r2SCAN gives tetragonal MgSe in P4₂/mnm, #136 (remark: without LO-TO splitting) a highest zone-center phonon of 316 cm⁻¹. PBEsol gives hexagonal Al₃AuMg₃Si₂ in P-62m, #189 (remark: without LO-TO splitting) a highest zone-center phonon of 345 cm⁻¹. vdW-DF3-opt1 predicts that tetragonal Co₂PdPtSi₂ in P4mm, #99 (remark: without LO-TO splitting) has a highest zone-center phonon of 430 cm⁻¹. PET-OMat-S (machine-learned potential) gives Rb2ThCl4IBr in Cm (on the lattice of Cs2ThCl4IBr) (remark: without LO-TO splitting) a highest zone-center phonon of 276 cm⁻¹. r2SCAN predicts that rhombohedral ordered AlP₀.₆Sb₀.₄ in R3m, #160 (biaxial ε∥ = -3%, (10-10) plane) (remark: without LO-TO splitting) has a highest zone-center phonon of 473 cm⁻¹. r2SCAN gives rhombohedral ordered Rb₂Se₀.₅Te₀.₅ in R-3m, #166 (remark: without LO-TO splitting) a highest zone-center phonon of 104 cm⁻¹. r2SCAN gives hexagonal InRbS₄Y₂ in P-6m2, #187 (biaxial ε∥ = -2%, (11-20) plane) (remark: without LO-TO splitting) a highest zone-center phonon of 315 cm⁻¹. PET-MAD-S 1.6 (machine-learned potential) gives rhombohedral ordered Cd₀.₄Zn₀.₆Se₀.₄Te₀.₆ in R3m, #160 (remark: without LO-TO splitting) a highest zone-center phonon of 225 cm⁻¹. MACE-MPA-0 (machine-learned potential) gives tetragonal ordered Zr₀.₅Ti₀.₅NiGe₂ in P4mm, #99 (under 5 GPa) (remark: without LO-TO splitting) a highest zone-center phonon of 278 cm⁻¹. PBEsol gives CdCN2 in I-42d (+1.5% biaxial strain in the (100) plane) (remark: without LO-TO splitting) a highest zone-center phonon of 2056 cm⁻¹. MACE-MPA-0 (machine-learned potential) gives rhombohedral Cs₃PS₃ in R3m, #160 (remark: without LO-TO splitting) a highest zone-center phonon of 435 cm⁻¹. r2SCAN gives trigonal Ba₃O₂P₂Se₆ in P-3m1, #164 (biaxial ε∥ = -1.5%, (0001) plane) (remark: without LO-TO splitting) a highest zone-center phonon of 1078 cm⁻¹. PBEsol predicts that Sc2GaN3 in C2/c (remark: without LO-TO splitting) has a highest zone-center phonon of 647 cm⁻¹. HSE06 predicts that cubic GaLi₃ in Fm-3m, #225 (remark: without LO-TO splitting) has a highest zone-center phonon of 383 cm⁻¹. rVV10 gives triclinic AlNaP₂S₃Se₃ in P1, #1 (remark: without LO-TO splitting) a highest zone-center phonon of 506 cm⁻¹. r2SCAN predicts that hexagonal ClRb in P6₃/mmc, #194 (remark: without LO-TO splitting) has a highest zone-center phonon of 161 cm⁻¹. When ClRb (Fm-3m) is measured, the highest zone-centre phonon is 118 cm⁻¹ (film, far-infrared transmission). PET-OMat-S (machine-learned potential) gives tetragonal CaCu₂GeTi in I-4m2, #119 (remark: without LO-TO splitting) a highest zone-center phonon of 239 cm⁻¹. r2SCAN gives tetragonal BaC₂Fe₂ in I4/mmm, #139 (biaxial ε∥ = -3%, (001) plane) (remark: without LO-TO splitting) a highest zone-center phonon of 631 cm⁻¹. r2SCAN gives Hf3SiC in Cmcm (remark: without LO-TO splitting) a highest zone-center phonon of 633 cm⁻¹. EAM (force field) predicts that PtAu2 in C2/m (+2.4% uniaxial strain along [100], other dimensions held) (remark: without LO-TO splitting) has a highest zone-center phonon of 124 cm⁻¹. HSE12 gives η-Ti3N2 in R-3m (remark: without LO-TO splitting) a highest zone-center phonon of 578 cm⁻¹. r2SCAN gives trigonal BIn₃N₃P in P3m1, #156 (biaxial ε∥ = +1%, (11-20) plane) (remark: doubtful: the smearing may have much effect on the result; without LO-TO splitting) a highest zone-center phonon of 896 cm⁻¹. PET-OMAD-S+D3(BJ) (machine-learned potential) gives trigonal Ga₃InN₆Sc₂ in P-3m1, #164 (remark: without LO-TO splitting) a highest zone-center phonon of 671 cm⁻¹. r2SCAN gives RuSbAs in Pmn21 (remark: without LO-TO splitting) a highest zone-center phonon of 273 cm⁻¹.